DFT results

Q: What does DFT-r2SCAN give for a sheet of Bi5SbTe8Se?
A: The mean NN distance is 3.030 Å, the out-of-plane distance between the outermost atoms is 7.592 Å, the length of lattice vector a is 4.358 Å, the b lattice parameter is 22.65 Å, the average distance from Te to its 3 nearest neighbors is 3.122 Å and the average distance from Se to its 3 nearest neighbors is 2.855 Å.

Task: estimate the DFT-PBE result for the point defect H_O (next to 2 Ca and 2 Hf) in calcium hafnium oxide (CaHf2O5) (Cmcm, #63) (1 in 20).
Answer: computed max. energy gap near EF 4.237 eV and computed E_gap (HOMO-LUMO) 0.296 eV

Q: What does DFT-r2SCAN give for the (010) facet of hafnium tungsten oxide (HfWO4) (Cmmm, #65) (13.9 Å film)?
A: The mean NN distance is 1.995 Å, the distance between the top and bottom atomic planes of the slab is 13.04 Å and the shortest interatomic distance d_min is 1.878 Å.

Task: estimate the DFT (LDA) result for Hf3VO8 (C222).
Answer: net magnetization 0.08 Bohr magnetons per atom

Task: estimate the DFT-PBEsol result for ZrTiNbN3 (Imm2).
Answer: enthalpy of formation -1.69 eV/atom

Task: estimate the DFT-r2SCAN result for the (001) facet of cadmium oxide (CdO) (P42/mnm, #136) (3.6 Å film).
Answer: electron affinity (EA) 4.55 eV

Q: What does DFT-PBE give for thallium selenide (TlSe) (I4/mcm, #140) (remark: doubtful: it includes the strain energy of another functional's geometry)?
A: The enthalpy of formation is -0.21 eV/atom.
In experiments on TlSe (I4/mcm), the formation enthalpy is -61 kJ/mol (α, 298.15 K, electrochemical cell).

Q: What does rSCAN give for the point defect Va_As^{0} in SC16 GaAs (Pa-3, #205) (32-atom cell, As-rich) (remark: doubtful: it includes the strain energy of another functional's geometry)?
A: The energy of formation is 2.68 eV.

Task: estimate the DFT (LDA) result for the (110) facet of Heusler MnRh2Sn (Fm-3m, #225) (6.6 Å film).
Answer: N(E) within ~0.2 eV of EF 0.781 states/eV per atom, spin polarization near EF 15.06 % and maximum atom-resolved spin moment 3.774 μ_B

Task: estimate the DFT-PBE result for Ge substituting for P (next to 2 Cd and 2 Ta) in Cd2GaTaP4 (Pmm2) (1 in 16) (remark: doubtful).
Answer: net μ_spin per cell 0.979 μ_B

Task: estimate the DFT-r2SCAN result for Mg2CdZnO4 (P4/mmm) (remark: doubtful).
Answer: orientationally averaged effective hole mass (harmonic average) 0.679 mₑ

Q: What does AM05 give for the point defect Pb_As in strontium platinum arsenide (SrPtAs) (P63/mmc, #194) (1 in 8) (remark: doubtful)?
A: The N(E) within ~0.4 eV of EF is 0.589 states/eV per atom.

Q: What does r2SCAN+D4 give for the point defect Va_Li^{0} in LiOH (P4/nmm, #129) (48-atom cell, from the pure elements)?
A: The energy of formation is 5.48 eV.

Q: What does DFT-PBEsol give for a Bi dopant on an Ir site in rutile-type IrO₂ (1 of 8 replaced)?
A: The length of lattice vector a is 4.559 Å, the lattice constant c is 3.211 Å, the mean dopant-site bond length (CN = 6) is 2.158 Å and the relative change in volume per atom is 4.827 %.

Q: What does BLYP give for Hf2ZrTiO8 (I-4)?
A: The electron effective mass m* is 3.06 mₑ.

Q: What does DFT-PBEsol give for a neutral Cl vacancy in a sheet of CdCl2 (under +0.8% of biaxial strain in its plane, 36-atom cell, Cl-rich)?
A: The energy of formation is 3.39 eV.

Task: estimate the r2SCAN+rVV10 result for the point defect Va_Mo^{0} in 2H-MoSe2 (P63/mmc, #194) (24-atom cell).
Answer: avg. 1NN radial relaxation around the defect (+ outward, − inward) -0.037 Å and maximum atomic displacement in the host lattice 0.038 Å

Task: estimate the DFT-PBEsol result for indium gallium aluminum arsenide (In2GaAl2As5) (R3m, #160).
Answer: bulk modulus B 64 GPa

Task: estimate the GFN1-xTB (tight binding) result for SnGe2Si5 (Amm2, #38).
Answer: modulus of rigidity (Hill average) 33.27 GPa, Young's modulus E in the Hill approximation 87.41 GPa, excess enthalpy over a mechanical mixture of Amm2 Ge3Si5 and Amm2 Sn3Si5 -28.07 meV per atom, ν_VRH 0.314, Vickers hardness (empirical model) 5.024 GPa and polycrystalline longitudinal sound velocity 5.869 km/s

Q: What does PET-OMat-S (machine-learned potential) give for the point defect Mn_Sc (site 1 of 3) in scandium aluminum nitride (Sc5AlN6) (C2/m, #12) (1 in 15)?
A: The energy of substitution is 3.55 eV.

Q: What does HSEsol give for the (0001) surface of Fe2O3 (R-3c) (8.9 Å film)?
A: The maximum atom-resolved spin moment is 3.920 μ_B.

Q: What does DFT (LDA) give for the point defect Mn_Mo (site 1 of 3) in titanium molybdenum aluminum carbide (Ti3Mo3Al2C4) (P3m1, #156) (16.7% Mn)?
A: The N(E) within ~0.4 eV of EF is 0.544 states/eV per atom, the net μ_spin per cell is 0.000 μ_B and the maximum atom-resolved spin moment is 0.001 μ_B.

Q: What does DFT (LDA) give for a sheet of SiS2 (P21/c) (2 layers)?
A: The electron affinity (EA) is 3.59 eV.

Task: estimate the rVV10 result for Sn4SeS7 (P3m1).
Answer: electron effective mass m* 0.38 mₑ

Task: estimate the DFT-PBEsol result for a neutral Cd-on-Te antisite in Cd4S2SeTe (Pm) (32-atom cell, from the pure elements).
Answer: energy of formation 2.39 eV

Task: estimate the PBE+D3 result for the (010) surface of GeSe2 (Fdd2) (21.3 Å film).
Answer: ionization energy 5.78 eV

Task: estimate the GFN1-xTB (tight binding) result for Si9Ge3N16 (P1, #1).
Answer: modulus of rigidity (Hill average) 82.16 GPa, Young's modulus E in the Hill approximation 211.6 GPa and ν_VRH 0.288

Q: What does DFT-PBE give for the point defect Cu_Al^{0} in Al2Cu intermetallic (P-3m1, #164) (27-atom cell)?
A: The N(E) within ~0.4 eV of EF is 0.297 states/eV per atom.

Q: What does DFT-r2SCAN give for the (11-20) facet of delta-WN (8.5 Å film)?
A: The N(E) within ~0.2 eV of EF is 0.456 states/eV per atom.

Q: What does DFT-PBEsol give for the (110) facet of niobium arsenide (NbAs2) (C2/m, #12) (6.2 Å film)?
A: The computed VBM–CBM gap is 0.00 eV.
When bulk NbAs2 (C2/m) is measured, the band gap is 0 eV (a metal, no gap).

Task: estimate the RPBE result for a neutral Li interstitial in chalcopyrite CuGaTe2 (I-42d) (32-atom cell, from the pure elements) (remark: doubtful: it includes the strain energy of another functional's geometry).
Answer: energy of formation 0.08 eV

Task: estimate the PBE+D3(BJ) result for the (11-20) surface of Ca2N (R-3m) (3.6 Å film) (remark: doubtful).
Answer: N(E) within ~0.2 eV of EF 0.356 states/eV per atom